Computed values

Q: What does TPSS give for rock-salt ZnO (space group Fm-3m)?
A: The volume is 9.9 Å³/atom.
When ZnO (P63mc) is measured, the volume is 11.90 Å³/atom (293 K, diffraction).

Q: What does PBE+D3 give for boron nitride (space group F-43m) (+2% biaxial strain in the (110) plane)?
A: The volume is 6.1 Å³/atom.
Experiment gives unstrained BN (F-43m) a volume of 5.91 Å³/atom (diffraction).

Q: What does PET-OMAD-S (machine-learned potential) give for rock salt rubidium chloride (space group Fm-3m) (at 0.5 GPa)?
A: The volume is 34.0 Å³/atom.
As measured, RbCl (Fm-3m) at ambient pressure has a volume of 35.63 Å³/atom (diffraction).

Q: What does PBEsol give for AlB2-type vanadium diboride (space group P6/mmm)?
A: The volume is 7.7 Å³/atom.
As measured, it has a volume of 7.93 Å³/atom (295 K, diffraction).